Computed values

compound & symmetry & system & functional & remark & result & experiment \\
\hline
Al2NiPtTi2 & P-6m2 & - & PET-OMat-S (machine-learned potential) & - & lowest optical phonon frequency at Γ (imaginary shown as negative) 73.58 cm-1 & - \\
Br2Cl2Cs2Pt & Pmm2 & (001) biaxial strain, ε = -3% & PET-OMAD-S (machine-learned potential) & without LO-TO splitting & maximum zone-center phonon frequency (no LO-TO splitting) 315 cm-1 & - \\
BaGeSr & F-43m & - & LC-ωPBE & - & calculated bandgap 4.55 eV & - \\
alpha-GaTe & - & +4.5% uniaxial strain parallel to [010] & rSCAN & - & calculated bandgap 0.87 eV & unstrained GaTe (C2/m): band gap 1.66 eV (298 K) \\
Cd2HgAsI3 & Pm & - & PBEsol+D3(BJ) & - & directionally averaged hole effective mass (harmonic mean) 1.332 m_e & - \\
β-Sn & I41/amd & -0.5% uniaxial strain parallel to [001] & PET-MAD-S 1.6 (machine-learned potential) & without LO-TO splitting & maximum zone-center phonon frequency (no LO-TO splitting) 116 cm-1 & unstrained Sn (beta-Sn, body-centred tetragonal, I41/amd): highest zone-centre phonon 125.1 cm⁻¹ (300 K, Raman scattering) \\
YSeH & P63/mmc & - & optPBE-vdW & - & volume per atom 17.0 Å^3/atom & - \\
perovskite GdO3Sc & - & -2% uniaxial strain parallel to [001] & DFT-PBEsol & - & volume per atom 12.2 Å^3/atom & unstrained GdO3Sc (Pnma): volume 12.47 Å³/atom (diffraction) \\
GaMoTi2 & P4/mmm & - & r2SCAN+SOC & - & volume per atom 15.7 Å^3/atom & - \\
Al5As4Ga2Sb3 & R3m & - & MACE-MPA-0 (machine-learned potential) & - & lowest optical phonon frequency at Γ (imaginary shown as negative) 29.23 cm-1 & - \\
CSiTi2 & P4/mmm & -0.5% uniaxial strain parallel to [100] & DFT-PBEsol & - & lowest optical phonon frequency at Γ (imaginary shown as negative) 58.26 cm-1 & - \\
As2BaHfO8 & C2/m & - & SevenNet-l3i5+D3(BJ) (machine-learned potential) & - & compression modulus 51 GPa & - \\
In2N3Sc & P-3m1 & (0001) biaxial strain, ε = -1% & PBE0 & - & calculated bandgap 2.95 eV & - \\
Sr2TeI2 & R-3m & - & optB88-vdW & - & compression modulus 17 GPa & - \\
AlHfLiPd & F-43m & - & PET-MAD-S 1.6+D3(BJ) (machine-learned potential) & - & lowest optical phonon frequency at Γ (imaginary shown as negative) 164.6 cm-1 & - \\
Ni2RuSi3 & P4/mmm & - & DFT-r2SCAN & - & near-Fermi-level density of states (DOS, window half-width ≈ 0.2 eV) 0.259 states/eV per atom & - \\